DFT results

monoclinic selenium monosulfide [P2]; PBE+D3(BJ); unit-cell edge length a: 4.765 Å; unit cell dimension b: 4.134 Å; cell length c: 7.359 Å
tetragonal PrSbTe [P4/nmm]; PBEsol; unit-cell edge length a: 4.306 Å; cell length c: 9.157 Å; theoretical density: 7.635 g/cc; average nearest-neighbour interatomic distance: 3.120 Å; shortest interatomic distance d_min: 3.045 Å
tetragonal CaZnO2 [P-4m2], Sn_Zn, 1-in-8 replacement; PBEsol; unit-cell edge length a: 3.841 Å; cell length c: 3.667 Å; average distance from the impurity site to the 4 nearest atoms: 2.220 Å; volumetric strain based on volume per atom: 4.815 %
rhombohedral ZnGeCSe [R3m], Cl_Se, 1-in-7 replacement; PBE; unit-cell edge length a: 3.510 Å; cell length c: 19.14 Å; average distance from the impurity site to the 4 nearest atoms: 2.522 Å; volumetric strain based on volume per atom: 0.446 %
orthorhombic lithium aluminum hydride [Cmm2], biaxially strained by +0.75% in the (110) plane; PBEsol; unit-cell edge length a: 5.619 Å; unit cell dimension b: 5.708 Å; cell length c: 4.036 Å
KI [Immm], Te substituting for I, under -2.25% of biaxial strain in the (110) plane, 25% Te; PBEsol; unit-cell edge length a: 4.849 Å; unit cell dimension b: 5.091 Å; cell length c: 6.857 Å; average distance from the impurity site to the 6 nearest atoms: 3.495 Å; volumetric strain based on volume per atom: 0.709 %
orthorhombic Au2PbP2 [Cmcm]; PBE; unit-cell edge length a: 3.315 Å; unit cell dimension b: 11.54 Å; cell length c: 11.33 Å [measured: a = 3.236, b = 11.371, c = 11.218 Å (diffraction, on the paper's own axes)]
monoclinic AlB4P5 [Cm]; PBE; unit-cell edge length a: 11.10 Å; unit cell dimension b: 3.323 Å; cell length c: 8.254 Å
ceria (CeO2); PBEsol; unit-cell edge length a: 5.398 Å [measured: a = 5.41 Å (fluorite, X-ray diffraction)]
B20 cobalt monosilicide, Ni_Co, 1-in-16 replacement; PBEsol; unit-cell edge length a: 4.402 Å; average distance from the impurity site to the 13 nearest atoms: 2.526 Å; volumetric strain based on volume per atom: 0.223 %
α-zirconium [P63/mmc]; r²SCAN; unit-cell edge length a: 3.247 Å; cell length c: 5.151 Å [measured: a = 3.23, c = 5.15 Å (α, hcp, phase stable below 840 C)]
tetragonal MoSiAs [P4/nmm], Ge_Si, 1-in-8 replacement; r²SCAN; unit-cell edge length a: 3.472 Å; cell length c: 7.712 Å; average distance from the impurity site to the 8 nearest atoms: 2.572 Å; volumetric strain based on volume per atom: 0.661 %